Relaxed structures from a DFT study of interstitial Fe in GeAsSe (Pnna)

They can include metastable forms and reference structures, such as a clean host or a free molecule. Learned potentials proposed many of the starting structures, and made any amorphous part.

A periodic cell (As16FeGe16Se16, atomic moments summing to 2.1 μB), relaxed in r2SCAN+rVV10 with forces of up to 0.25 eV/Å left:
49
Lattice="10.1717 0 0 0 10.1885 0 0 0 11.9088" pbc="T T T"
Fe 1.899 4.143 1.039
As 3.246 6.044 1.16
Se 5.45 8.59 1.338
Se 0.452 8.698 1.274
Se 7.194 1.511 1.402
Se 2.324 1.692 1.377
As 9.642 4.1 1.517
As 4.772 4.178 1.508
As 8.093 5.992 1.476
Ge 1.257 0.107 2.837
Ge 3.955 7.616 2.938
Ge 9.247 7.637 2.897
Ge 6.357 10.088 2.897
Ge 8.589 2.51 3.029
Ge 3.772 2.561 3.138
Ge 6.391 5.171 3.08
Ge 1.323 4.834 3.163
As 8.088 9.204 4.419
As 2.909 9.304 4.405
As 9.734 0.881 4.464
Se 0.479 6.582 4.509
As 4.734 0.769 4.553
Se 7.243 3.61 4.647
Se 5.39 6.676 4.603
Se 2.274 3.418 4.813
Se 7.923 6.616 7.212
Se 9.812 3.48 7.305
Se 2.855 6.585 7.301
Se 4.655 3.471 7.386
As 2.165 0.933 7.527
As 7.242 0.914 7.519
As 0.428 9.349 7.485
As 5.501 9.331 7.474
Ge 8.849 5.088 8.744
Ge 3.802 5.097 8.872
Ge 6.576 7.641 8.895
Ge 1.482 7.667 8.915
Ge 1.01 2.531 9.012
Ge 6.126 2.534 9.011
Ge 3.831 0.003 9.101
Ge 8.911 10.187 9.101
As 0.28 6.075 10.343
As 1.989 4.315 10.422
As 7.204 4.253 10.395
As 5.492 6.013 10.397
Se 2.945 8.566 10.564
Se 8.028 8.554 10.556
Se 4.733 1.54 10.656
Se 9.763 1.572 10.655

A periodic cell (As16FeGe16Se16, charge -2), relaxed in r2SCAN+rVV10 with forces of up to 0.10 eV/Å left:
49
Lattice="10.1717 0 0 0 10.1885 0 0 0 11.9088" pbc="T T T"
As 4.505 4.535 0.954
As 2.886 6.341 0.975
Fe 2.088 4.181 1.213
Se 0.406 8.79 1.294
Se 7.164 1.517 1.438
Se 2.432 1.763 1.388
As 9.792 4.044 1.413
As 8.178 5.908 1.411
Se 5.441 8.626 1.368
Ge 1.293 0.201 2.841
Ge 6.211 5.093 2.806
Ge 3.859 7.619 2.857
Ge 9.253 7.593 2.877
Ge 8.651 2.534 2.985
Ge 6.305 10.116 2.98
Ge 3.858 2.738 3.241
Ge 1.405 4.705 3.273
As 8.096 9.174 4.393
As 2.869 9.262 4.394
As 9.725 0.883 4.47
Se 7.21 3.666 4.494
Se 0.468 6.504 4.507
Se 5.235 6.515 4.473
As 4.659 0.711 4.638
Se 2.033 3.145 4.933
Se 7.981 6.615 7.197
As 5.575 9.361 7.319
Se 9.884 3.521 7.434
Se 2.873 6.473 7.408
As 7.308 0.944 7.464
Se 4.596 3.472 7.473
As 0.494 9.337 7.514
As 2.173 0.978 7.571
Ge 8.868 5.149 8.805
Ge 6.51 7.614 8.841
Ge 6.19 2.538 8.979
Ge 1.541 7.667 8.975
Ge 3.923 10.179 9
Ge 3.763 5.029 9.084
Ge 8.923 10.163 9.078
Ge 1.056 2.539 9.155
As 7.262 4.214 10.419
As 0.268 6.143 10.425
As 5.537 5.951 10.521
Se 8.014 8.538 10.504
Se 3.109 8.558 10.534
Se 4.863 1.455 10.614
Se 9.752 1.503 10.693
As 1.931 4.314 10.708

A periodic cell (As16FeGe16Se16, charge +3, atomic moments summing to 4.4 μB), relaxed in r2SCAN+rVV10 with forces of up to 0.10 eV/Å left:
49
Lattice="10.1717 0 0 0 10.1885 0 0 0 11.9088" pbc="T T T"
Fe 1.551 7.168 0.112
Se 5.406 8.571 1.249
Se 2.098 1.61 1.321
Se 7.188 1.612 1.274
Se 0.145 8.736 1.274
As 4.661 4.174 1.507
As 8.035 5.891 1.507
As 9.792 4.175 1.579
As 2.918 5.903 1.79
Ge 6.285 0.005 2.741
Ge 1.254 0.037 2.843
Ge 3.552 2.524 2.971
Ge 8.624 2.508 2.959
Ge 8.994 7.569 3.011
Ge 4.079 7.691 3
Ge 6.339 5.059 3.114
Ge 1.152 5.014 3.297
As 4.677 0.885 4.407
As 9.706 0.854 4.413
As 2.921 9.312 4.41
As 7.926 9.301 4.367
Se 7.246 3.497 4.624
Se 5.463 6.656 4.621
Se 0.345 6.764 4.641
Se 2.239 3.504 4.713
Se 2.957 6.58 7.124
Se 4.801 3.408 7.241
Se 9.821 3.501 7.273
Se 7.964 6.653 7.274
As 2.12 0.863 7.519
As 0.359 9.313 7.464
As 5.49 9.286 7.514
As 7.251 0.838 7.551
Ge 3.848 5.014 8.662
Ge 8.731 4.987 8.719
Ge 1.506 7.55 8.692
Ge 1.003 2.496 8.964
Ge 6.13 2.487 8.989
Ge 6.559 7.606 8.955
Ge 3.83 0.055 9.077
Ge 8.896 10.136 9.158
As 0.465 5.882 10.152
As 2.198 4.162 10.311
As 5.418 5.936 10.327
As 7.162 4.211 10.432
Se 2.972 8.38 10.472
Se 4.636 1.591 10.648
Se 9.765 1.578 10.635
Se 8.01 8.51 10.616

A periodic cell (As16FeGe16Se16, charge +3, atomic moments summing to 4.4 μB), relaxed in r2SCAN+rVV10 with forces of up to 0.13 eV/Å left:
49
Lattice="10.1717 0 0 0 10.1885 0 0 0 11.9088" pbc="T T T"
Se 7.173 1.439 1.163
Se 5.328 8.473 1.269
Se 0.332 8.591 1.33
Se 2.094 1.586 1.377
As 4.67 4.164 1.589
As 9.8 4.162 1.558
As 2.891 5.856 1.601
As 8.044 5.875 1.563
Ge 6.264 10.072 2.708
Ge 8.6 2.408 2.753
Ge 1.359 10.085 2.816
Ge 3.563 2.501 3.024
Ge 3.976 7.553 2.997
Ge 9.128 7.554 2.983
Ge 1.246 5.005 3.238
Ge 6.315 5.143 3.152
As 9.596 0.732 4.25
As 4.666 0.788 4.385
As 7.864 9.146 4.363
Se 7.088 3.221 4.493
As 2.915 9.216 4.483
Se 2.183 3.438 4.724
Se 0.333 6.631 4.685
Se 5.468 6.699 4.687
Fe 8.625 2.159 6.058
Se 4.738 3.562 7.213
Se 10.021 3.734 7.224
Se 2.944 6.803 7.22
Se 8.047 6.813 7.258
As 5.507 9.374 7.443
As 2.165 0.936 7.47
As 0.403 9.37 7.501
As 7.259 0.935 7.745
Ge 3.843 5.188 8.685
Ge 8.873 5.218 8.77
Ge 1.524 7.698 8.915
Ge 6.601 7.726 8.922
Ge 1.155 2.569 8.987
Ge 6.066 2.698 8.975
Ge 3.821 0.051 9.08
Ge 9.015 0.004 9.227
As 2.193 4.324 10.33
As 0.411 6.03 10.333
As 5.464 6.063 10.312
As 7.211 4.339 10.374
Se 4.679 1.662 10.589
Se 9.767 1.772 10.584
Se 2.91 8.671 10.581
Se 7.951 8.671 10.655

A periodic cell (As16FeGe16Se16, charge +3, atomic moments summing to 4.4 μB), relaxed in r2SCAN+rVV10 with forces of up to 0.15 eV/Å left:
49
Lattice="10.1717 0 0 0 10.1885 0 0 0 11.9088" pbc="T T T"
Fe 4.741 1.007 0.791
Se 7.197 1.414 1.304
Se 0.519 8.545 1.271
Se 5.277 8.751 1.257
Se 2.368 1.599 1.425
As 8.096 5.916 1.439
As 9.788 4.141 1.528
As 2.952 5.849 1.518
As 4.715 4.132 1.679
Ge 1.302 10.124 2.841
Ge 9.215 7.577 2.881
Ge 8.628 2.561 2.998
Ge 3.89 7.601 2.992
Ge 6.372 10.064 2.97
Ge 6.444 5.143 3.111
Ge 1.258 5.032 3.17
Ge 3.661 2.593 3.28
As 9.772 0.88 4.376
As 8.131 9.191 4.406
Se 5.538 6.82 4.517
As 2.882 9.255 4.508
As 4.702 0.785 4.592
Se 7.257 3.537 4.644
Se 0.336 6.625 4.635
Se 2.096 3.498 4.77
Se 2.906 6.712 7.234
Se 4.733 3.519 7.277
Se 9.725 3.486 7.294
Se 7.923 6.683 7.275
As 2.078 0.911 7.466
As 7.293 0.905 7.541
As 0.338 9.326 7.474
As 5.538 9.334 7.491
Ge 3.801 5.14 8.741
Ge 8.871 5.125 8.763
Ge 1.011 2.579 8.945
Ge 6.248 2.657 8.875
Ge 1.471 7.665 8.876
Ge 6.571 7.669 8.969
Ge 3.764 10.153 8.973
Ge 8.926 0.011 9.167
As 2.104 4.289 10.327
As 0.376 6.027 10.326
Se 4.508 1.762 10.425
As 7.183 4.309 10.41
As 5.421 6.02 10.375
Se 2.907 8.631 10.541
Se 7.987 8.614 10.635
Se 9.847 1.597 10.655

A periodic cell (As16FeGe16Se16, charge -3, atomic moments summing to 2.6 μB), relaxed in r2SCAN+rVV10 with forces of up to 0.13 eV/Å left:
49
Lattice="10.1717 0 0 0 10.1885 0 0 0 11.9088" pbc="T T T"
Se 7.153 1.709 1.226
As 4.684 4.243 1.333
Se 5.394 8.64 1.252
Se 2.149 1.621 1.416
As 2.912 5.944 1.441
Se 0.302 8.664 1.354
As 9.812 4.214 1.545
As 8.138 6.023 1.469
Ge 6.353 0.013 2.782
Ge 1.233 0.028 2.876
Ge 8.634 2.542 2.898
Ge 6.362 5.112 2.944
Ge 3.987 7.636 2.873
Ge 3.689 2.555 3.044
Ge 1.35 5.051 3.132
Ge 9.15 7.636 3.066
As 9.678 0.913 4.426
As 2.928 9.252 4.403
As 4.669 0.791 4.472
Se 7.235 3.576 4.529
Se 5.452 6.657 4.494
As 7.961 9.288 4.468
Se 0.535 6.697 4.613
Se 2.2 3.495 4.697
Se 8.454 7.229 6.878
Se 2.907 6.584 7.166
Se 9.751 3.486 7.272
As 0.492 9.411 7.332
As 5.583 9.421 7.423
As 2.293 0.991 7.482
Se 5.042 3.696 7.51
As 7.26 1.032 7.586
Ge 8.631 5.274 8.509
Ge 6.736 7.546 8.607
Ge 1.456 7.641 8.724
Ge 1.1 2.627 8.869
Ge 8.999 0.002 9.015
Ge 3.884 5.319 8.971
Ge 3.89 10.167 9.029
Fe 6.239 5.244 9.087
Ge 6.289 2.502 9.317
As 0.222 6.069 10.143
As 2.008 4.396 10.326
Se 2.931 8.5 10.423
Se 8.002 8.601 10.42
Se 10.061 1.443 10.565
Se 4.584 1.551 10.673
As 7.633 3.853 10.836
As 5.983 5.645 11.309

A periodic cell (As32FeGe32Se32, charge -3, atomic moments summing to 2.6 μB), relaxed in r2SCAN+rVV10:
97
Lattice="10.1717 10.1885 0 10.1717 -10.1885 0 10.1717 0 -11.9088" pbc="T T T"
Se 15.665 -1.556 -10.65
Se 27.491 1.679 -10.68
Se 20.694 -1.607 -10.556
Se 25.754 -1.603 -10.577
Se 12.379 1.616 -10.574
Se 17.484 1.594 -10.585
As 25.019 4.225 -10.583
Se 20.668 8.659 -10.618
Se 22.521 1.587 -10.536
As 23.287 5.978 -10.466
As 19.996 -5.977 -10.35
As 18.291 -4.19 -10.398
As 14.883 4.218 -10.354
As 19.966 4.207 -10.379
As 18.232 5.968 -10.353
As 23.291 -4.247 -10.33
Ge 11.436 0.023 -9.101
Ge 16.566 -0.006 -9.11
Ge 21.638 -0.017 -9.078
Ge 26.679 0.031 -9.101
Ge 18.796 -7.655 -9.014
Ge 14.209 -2.534 -9.03
Ge 16.513 -5.106 -8.937
Ge 19.32 -2.564 -8.861
Ge 24.373 -2.564 -8.899
Ge 13.806 2.551 -8.909
Ge 18.893 2.553 -8.915
Ge 24.007 2.568 -8.871
Ge 19.312 7.655 -8.919
Ge 16.552 5.106 -8.751
Ge 21.686 5.074 -8.822
Ge 21.638 -5.121 -8.698
As 8.005 -0.886 -7.471
As 13.139 -0.88 -7.537
As 18.218 -0.857 -7.469
As 23.261 -0.925 -7.451
As 9.731 0.899 -7.538
As 14.892 0.86 -7.508
As 19.972 0.884 -7.476
Se 17.387 -6.658 -7.368
Se 10.665 -3.476 -7.356
Se 15.607 -3.546 -7.388
As 24.991 0.804 -7.43
Se 17.471 3.522 -7.264
Se 22.429 3.473 -7.261
Se 15.67 6.701 -7.251
Se 20.761 -3.504 -7.202
Se 12.456 3.519 -7.204
Se 8.513 -2.924 -5.046
Se 14.834 -6.66 -4.684
Se 13.1 -3.448 -4.704
Se 19.892 3.395 -4.674
Se 13.047 6.572 -4.658
Se 18.12 -3.516 -4.634
As 5.554 -0.797 -4.585
Se 9.846 3.549 -4.648
As 10.609 -0.752 -4.547
As 7.248 0.977 -4.538
As 20.757 -0.904 -4.439
As 22.481 0.856 -4.45
As 12.426 0.989 -4.382
Se 15.231 3.631 -4.378
As 15.656 -0.837 -4.318
As 17.396 0.905 -4.236
Ge 8.639 -4.951 -3.485
Ge 6.734 -2.633 -3.377
Ge 13.909 -5.067 -3.194
Ge 11.563 -2.515 -3.111
Ge 6.124 2.575 -3.057
Ge 8.906 5.109 -3.14
Ge 11.191 -7.632 -3.033
Ge 16.724 -2.557 -2.954
Ge 11.286 2.615 -2.979
Ge 11.699 7.622 -3.031
Ge 3.89 -0.04 -2.933
Ge 8.9 0.064 -2.931
Ge 14.119 5.282 -2.928
Fe 16.452 5.269 -2.883
Ge 19.134 -0.066 -2.781
Ge 13.955 0.024 -2.745
Ge 16.462 2.48 -2.56
As 10.362 -4.198 -1.781
As 12.17 -5.863 -1.625
As 15.6 -4.236 -1.569
As 7.196 4.223 -1.574
Se 7.946 -1.563 -1.547
As 12.344 4.274 -1.503
As 10.583 6.005 -1.547
Se 3.006 -1.635 -1.407
Se 12.953 -1.617 -1.374
Se 4.738 1.57 -1.401
Se 9.826 1.616 -1.38
Se 9.985 -8.75 -1.287
Se 18.188 -1.659 -1.302
Se 14.789 1.555 -1.151
As 7.62 -6.24 -1.115
As 5.898 -4.495 -0.686

A periodic cell (As16FeGe16Se16, charge +1, atomic moments summing to 2.8 μB), relaxed in r2SCAN+rVV10 with forces of up to 0.23 eV/Å left:
49
Lattice="10.1717 0 0 0 10.1885 0 0 0 11.9088" pbc="T T T"
Se 2.179 1.607 1.34
Se 7.291 1.591 1.319
Se 0.387 8.586 1.281
Se 5.491 8.576 1.266
As 3.011 5.897 1.522
As 4.76 4.175 1.57
As 9.841 4.187 1.601
As 8.102 5.921 1.567
Ge 1.292 10.165 2.792
Ge 6.377 10.164 2.776
Ge 4.073 7.615 2.92
Ge 3.64 2.517 2.988
Ge 8.713 2.517 2.991
Ge 9.174 7.625 2.962
Ge 1.349 5.08 3.171
Ge 6.409 5.08 3.165
As 4.716 0.834 4.403
As 9.797 0.842 4.412
As 2.965 9.264 4.369
As 8.038 9.283 4.38
Se 0.46 6.715 4.622
Se 5.485 6.697 4.615
Se 2.293 3.52 4.666
Se 7.314 3.494 4.657
Se 9.943 3.483 7.141
Se 8.174 6.882 7.072
Se 2.952 6.702 7.313
Se 4.955 3.726 7.365
As 2.193 0.906 7.509
As 0.436 9.353 7.461
As 5.498 9.399 7.495
As 7.241 0.967 7.554
Fe 6.674 5.371 8.33
Ge 9.071 5.152 8.522
Ge 1.05 2.551 8.928
Ge 3.741 5.143 8.889
Ge 1.509 7.696 8.934
Ge 6.588 7.74 8.906
Ge 3.808 0.02 9.14
Ge 8.931 0.011 9.09
Ge 6.18 2.526 9.135
As 0.34 6.013 10.301
As 2.044 4.24 10.404
As 7.217 4.323 10.475
As 5.391 6.034 10.49
Se 9.773 1.637 10.575
Se 2.881 8.64 10.63
Se 8.049 8.575 10.566
Se 4.59 1.671 10.653

A periodic cell (As16FeGe16Se16, charge +1, atomic moments summing to 2.9 μB), relaxed in r2SCAN+rVV10:
49
Lattice="10.1717 0 0 0 10.1885 0 0 0 11.9088" pbc="T T T"
Se 2.206 1.581 1.31
Se 7.253 1.591 1.304
Se 0.471 8.555 1.265
Se 5.51 8.566 1.278
As 8.094 5.91 1.442
As 4.741 4.157 1.532
As 9.85 4.176 1.491
As 3.041 5.93 1.497
Ge 9.124 7.644 2.84
Ge 1.319 10.16 2.784
Ge 6.375 10.166 2.784
Ge 8.76 2.494 2.9
Ge 4.104 7.616 2.942
Ge 3.615 2.519 2.982
Ge 1.347 5.056 3.068
Ge 6.409 5.106 3.066
As 4.71 0.844 4.408
As 9.805 0.838 4.382
As 2.979 9.267 4.382
As 8.057 9.264 4.357
Se 2.212 3.521 4.635
Se 7.382 3.551 4.606
Se 0.352 6.645 4.565
Se 5.535 6.665 4.607
Fe 8.934 5.138 5.621
Se 2.849 6.642 7.221
Se 4.781 3.521 7.253
Se 9.68 3.467 7.37
Se 8.178 6.69 7.379
As 2.165 0.885 7.474
As 7.266 0.927 7.506
As 0.418 9.314 7.492
As 5.529 9.344 7.455
Ge 3.821 5.103 8.713
Ge 1.504 7.633 8.921
Ge 6.565 7.689 8.934
Ge 1.127 2.538 8.967
Ge 6.138 2.564 8.965
Ge 8.899 5.07 8.972
Ge 3.838 0 9.064
Ge 8.926 0.02 9.096
As 5.429 6.032 10.33
As 2.203 4.234 10.373
As 0.477 5.977 10.434
As 7.127 4.254 10.476
Se 2.96 8.583 10.547
Se 4.7 1.587 10.585
Se 9.822 1.622 10.592
Se 8.011 8.613 10.58

A periodic cell (As16FeGe16Se16, charge +3, net moment 5 μB), relaxed in HSE06:
49
Lattice="10.1717 0 0 0 10.1885 0 0 0 11.9088" pbc="T T T"
Fe 3.805 0.01 0.187
Se 7.218 1.596 1.339
Se 0.445 8.553 1.306
Se 5.364 8.684 1.32
Se 2.257 1.491 1.381
As 8.09 5.891 1.51
As 4.718 4.184 1.596
As 9.812 4.173 1.578
As 2.976 5.897 1.564
Ge 6.373 0.047 2.878
Ge 9.175 7.575 2.927
Ge 1.256 10.081 2.889
Ge 8.653 2.542 2.986
Ge 3.963 7.582 3.04
Ge 3.688 2.555 3.102
Ge 6.416 5.076 3.135
Ge 1.282 5.073 3.168
As 9.739 0.85 4.397
As 8.048 9.234 4.358
As 4.695 0.829 4.499
As 2.932 9.264 4.481
Se 2.119 3.414 4.62
Se 0.388 6.679 4.63
Se 5.569 6.765 4.551
Se 7.274 3.505 4.65
Se 4.66 3.454 7.333
Se 9.759 3.508 7.3
Se 7.995 6.687 7.273
Se 2.934 6.757 7.316
As 2.045 0.934 7.448
As 5.581 9.329 7.434
As 7.302 0.909 7.522
As 0.32 9.354 7.499
Ge 3.788 5.11 8.781
Ge 8.869 5.109 8.771
Ge 1.348 7.598 8.826
Ge 3.807 0.022 8.863
Ge 6.248 2.645 8.866
Ge 6.601 7.656 8.922
Ge 0.998 2.579 8.962
Ge 8.893 0.022 9.174
As 5.453 6.013 10.335
As 2.095 4.275 10.364
As 7.183 4.293 10.411
As 0.361 5.995 10.376
Se 4.513 1.668 10.47
Se 3.063 8.578 10.457
Se 9.803 1.614 10.639
Se 7.971 8.604 10.606

A periodic cell (As16FeGe16Se16, charge +2, net moment 4 μB), relaxed in HSE06:
49
Lattice="10.1717 0 0 0 10.1885 0 0 0 11.9088" pbc="T T T"
Se 0.473 8.499 1.343
Se 5.536 8.541 1.328
Se 2.159 1.568 1.36
Se 7.221 1.609 1.385
As 9.837 4.161 1.544
As 8.086 5.883 1.502
As 4.713 4.129 1.591
As 3.038 5.915 1.551
Ge 1.309 10.133 2.825
Ge 6.367 10.147 2.831
Ge 8.776 2.456 2.935
Ge 9.097 7.63 2.888
Ge 3.583 2.479 3.015
Ge 4.117 7.607 2.973
Ge 1.354 5.022 3.101
Ge 6.379 5.092 3.098
As 4.694 0.819 4.435
As 9.8 0.808 4.423
As 2.981 9.25 4.403
As 8.051 9.257 4.398
Se 7.332 3.496 4.612
Se 0.392 6.646 4.585
Se 5.521 6.641 4.638
Se 2.195 3.49 4.662
Fe 8.959 5.073 5.661
Se 4.748 3.504 7.303
Se 2.843 6.653 7.269
Se 8.159 6.702 7.44
As 2.152 0.884 7.523
Se 9.649 3.467 7.478
As 0.418 9.321 7.544
As 5.513 9.368 7.496
As 7.246 0.93 7.565
Ge 3.8 5.099 8.739
Ge 1.133 2.512 9.039
Ge 6.111 2.571 9.007
Ge 8.887 5.099 9.034
Ge 1.514 7.647 8.962
Ge 6.52 7.71 8.976
Ge 3.829 0.012 9.112
Ge 8.915 0.017 9.123
As 5.41 6.028 10.345
As 2.179 4.25 10.397
As 7.105 4.271 10.493
As 0.47 6 10.464
Se 4.673 1.607 10.619
Se 9.785 1.632 10.612
Se 2.971 8.582 10.576
Se 8.032 8.567 10.57

A periodic cell (As16FeGe16Se16, charge +1, net moment 3 μB), relaxed in HSE06:
49
Lattice="10.1717 0 0 0 10.1885 0 0 0 11.9088" pbc="T T T"
Se 7.239 1.58 1.342
Se 0.405 8.585 1.333
Se 5.443 8.562 1.319
Se 2.109 1.612 1.376
As 4.607 4.203 1.493
As 8.139 5.917 1.455
As 9.826 4.151 1.599
As 2.894 5.944 1.558
Ge 1.25 10.18 2.841
Ge 6.335 10.161 2.805
Ge 6.359 5.107 2.941
Ge 3.976 7.649 2.939
Ge 9.133 7.615 2.938
Ge 3.569 2.55 2.989
Ge 8.685 2.489 2.979
Ge 1.267 5.079 3.201
As 9.724 0.824 4.435
As 4.669 0.866 4.394
As 2.931 9.305 4.414
As 7.996 9.251 4.379
Se 7.075 3.478 4.5
Se 5.593 6.731 4.5
Se 0.322 6.675 4.641
Se 2.226 3.532 4.678
Fe 6.319 5.055 6.296
Se 9.709 3.523 7.324
Se 2.88 6.687 7.288
Se 7.887 6.653 7.329
Se 4.71 3.539 7.366
As 0.375 9.357 7.517
As 5.453 9.36 7.547
As 2.098 0.923 7.555
As 7.187 0.926 7.577
Ge 3.738 5.143 8.834
Ge 8.845 5.093 8.845
Ge 1.478 7.681 8.927
Ge 0.968 2.579 8.974
Ge 6.505 7.698 9.004
Ge 3.767 0.035 9.133
Ge 8.88 0.032 9.126
Ge 6.115 2.558 9.065
As 2.045 4.269 10.394
As 0.353 6.036 10.357
As 5.412 6.016 10.401
As 7.154 4.29 10.451
Se 4.604 1.648 10.633
Se 9.734 1.632 10.625
Se 2.897 8.6 10.586
Se 8.02 8.589 10.582

A periodic cell (As16FeGe16Se16, net moment 2 μB), relaxed in HSE06:
49
Lattice="10.1717 0 0 0 10.1885 0 0 0 11.9088" pbc="T T T"
Se 7.276 1.612 1.336
Se 0.389 8.606 1.296
Se 5.513 8.575 1.276
Se 2.162 1.627 1.364
As 3.031 5.887 1.535
As 4.765 4.165 1.582
As 9.832 4.187 1.605
As 8.112 5.922 1.58
Ge 1.293 10.175 2.801
Ge 6.384 10.168 2.776
Ge 4.087 7.618 2.914
Ge 3.628 2.527 3.002
Ge 8.701 2.525 2.998
Ge 9.192 7.627 2.965
Ge 1.353 5.075 3.155
Ge 6.412 5.087 3.163
As 4.706 0.821 4.382
As 9.784 0.836 4.399
As 2.969 9.26 4.357
As 8.041 9.279 4.367
Se 7.3 3.497 4.648
Se 0.497 6.725 4.593
Se 5.499 6.714 4.596
Se 2.267 3.522 4.662
Se 8.207 6.904 6.977
Se 9.929 3.502 7.191
Se 2.968 6.682 7.343
Se 4.908 3.673 7.434
As 2.188 0.908 7.538
As 0.438 9.361 7.477
As 5.525 9.435 7.501
As 7.226 1.009 7.609
Fe 6.694 5.46 8.324
Ge 8.998 5.192 8.536
Ge 6.67 7.729 8.808
Ge 1.043 2.563 8.935
Ge 3.752 5.128 8.928
Ge 1.497 7.676 8.914
Ge 8.937 0.035 9.083
Ge 3.814 10.174 9.127
Ge 6.128 2.522 9.189
As 0.325 6.019 10.274
As 2.012 4.254 10.402
As 7.176 4.278 10.473
As 5.433 5.971 10.466
Se 8.071 8.582 10.505
Se 9.813 1.616 10.582
Se 2.883 8.601 10.593
Se 4.561 1.592 10.667

A periodic cell (As16FeGe16Se16, charge -1, net moment 1 μB), relaxed in HSE06 with forces of up to 0.12 eV/Å left:
49
Lattice="10.1717 0 0 0 10.1885 0 0 0 11.9088" pbc="T T T"
Se 7.264 1.598 1.304
Se 0.4 8.586 1.31
Se 5.506 8.564 1.255
Se 2.157 1.615 1.37
As 3.009 5.882 1.518
As 8.102 5.914 1.539
As 4.743 4.157 1.556
As 9.832 4.187 1.586
Ge 1.287 10.165 2.813
Ge 6.375 10.16 2.759
Ge 4.085 7.604 2.902
Ge 3.623 2.526 3.007
Ge 8.687 2.521 2.97
Ge 9.18 7.604 2.968
Ge 6.404 5.08 3.128
Ge 1.344 5.075 3.158
As 4.714 0.822 4.389
As 9.761 0.838 4.393
As 2.982 9.257 4.356
As 8.026 9.273 4.364
Se 7.293 3.5 4.627
Se 0.478 6.711 4.609
Se 5.513 6.709 4.58
Se 2.251 3.513 4.667
Se 8.096 6.866 6.996
Se 9.887 3.495 7.183
Se 2.902 6.726 7.22
As 0.411 9.38 7.43
As 2.187 0.917 7.49
Se 4.943 3.723 7.473
As 7.207 0.989 7.636
As 5.54 9.384 7.59
Fe 6.679 5.456 8.454
Ge 8.983 5.169 8.572
Ge 1.476 7.692 8.847
Ge 1.064 2.579 8.89
Ge 3.789 5.292 8.914
Ge 6.6 7.69 9.004
Ge 3.797 0.032 9.118
Ge 8.947 0.024 9.088
Ge 6.181 2.552 9.225
As 0.352 6.012 10.235
As 2.072 4.28 10.326
As 7.42 4.193 10.482
Se 9.922 1.562 10.57
As 5.448 5.942 10.558
Se 8.108 8.597 10.571
Se 2.811 8.66 10.556
Se 4.55 1.642 10.671

A periodic cell (As16FeGe16Se16, charge -2), relaxed in HSE06:
49
Lattice="10.1717 0 0 0 10.1885 0 0 0 11.9088" pbc="T T T"
Se 7.404 1.511 1.252
Se 2.273 1.43 1.353
Se 5.45 8.642 1.411
As 4.373 4.551 1.53
As 8.098 5.913 1.531
As 9.891 4.252 1.604
Fe 2.711 6.355 1.685
Se 0.91 8.075 1.657
Ge 6.455 0.021 2.802
Ge 8.757 2.545 2.896
Ge 3.611 2.655 2.938
Ge 6.273 5.094 3.025
Ge 1.516 10.066 2.953
Ge 9.186 7.45 3.111
Ge 4.015 7.602 3.053
Ge 1.439 5.218 3.245
As 9.856 0.844 4.319
As 4.841 1.039 4.374
As 8.124 9.278 4.353
Se 7.219 3.447 4.48
Se 2.084 3.357 4.619
Se 5.62 6.708 4.631
As 3.209 9.393 4.562
Se 0.07 6.342 4.877
Se 9.806 3.428 7.229
Se 4.649 3.539 7.353
Se 7.791 6.577 7.39
As 0.298 9.331 7.374
As 2.078 0.887 7.456
Se 3.042 6.811 7.536
As 7.053 0.729 7.559
As 5.36 9.12 7.721
Ge 8.855 4.955 8.737
Ge 1.295 7.677 8.884
Ge 6.045 2.467 8.952
Ge 1.089 2.587 8.956
Ge 3.836 5.094 8.977
Ge 3.639 0.024 9.146
Ge 8.851 10.156 9.063
Ge 6.548 7.53 9.181
As 0.266 5.991 10.319
As 7.372 3.921 10.37
Se 9.792 1.544 10.534
As 2.076 4.395 10.529
Se 4.569 1.615 10.616
As 5.609 5.731 10.577
Se 8.08 8.578 10.646
Se 2.178 9.052 10.677
As 3.441 6.955 11.519

A periodic cell (As16FeGe16Se16, charge -2, net moment 2 μB), relaxed in HSE06:
49
Lattice="10.1717 0 0 0 10.1885 0 0 0 11.9088" pbc="T T T"
Se 7.395 1.49 1.244
Se 2.237 1.413 1.37
Se 5.444 8.662 1.389
As 4.346 4.485 1.528
As 8.07 5.908 1.539
As 9.851 4.237 1.605
Fe 2.619 6.297 1.639
Se 0.811 8.108 1.635
Ge 6.435 0.023 2.806
Ge 8.737 2.517 2.891
Ge 3.596 2.624 2.942
Ge 6.25 5.085 3.029
Ge 1.498 10.049 2.978
Ge 9.139 7.453 3.124
Ge 4.056 7.631 3.089
Ge 1.361 5.129 3.263
As 9.839 0.845 4.34
As 4.859 1.08 4.391
As 8.098 9.289 4.37
Se 7.218 3.44 4.476
Se 2.079 3.324 4.64
Se 5.711 6.744 4.633
As 3.238 9.434 4.571
Se 0.066 6.348 4.874
Se 9.825 3.423 7.251
Se 4.685 3.542 7.348
Se 7.81 6.565 7.396
As 0.309 9.356 7.36
As 2.092 0.908 7.458
Se 3.058 6.82 7.507
As 7.064 0.734 7.566
As 5.374 9.118 7.725
Ge 8.872 4.954 8.754
Ge 1.306 7.68 8.851
Ge 6.056 2.469 8.961
Ge 1.109 2.587 8.98
Ge 3.858 5.11 8.955
Ge 3.648 0.029 9.139
Ge 8.865 10.16 9.062
Ge 6.57 7.528 9.183
As 0.296 6.006 10.314
As 7.383 3.92 10.386
Se 9.801 1.543 10.547
As 2.112 4.426 10.509
Se 4.568 1.618 10.618
As 5.627 5.729 10.57
Se 8.102 8.578 10.644
Se 2.177 9.055 10.653
As 3.483 7.011 11.459
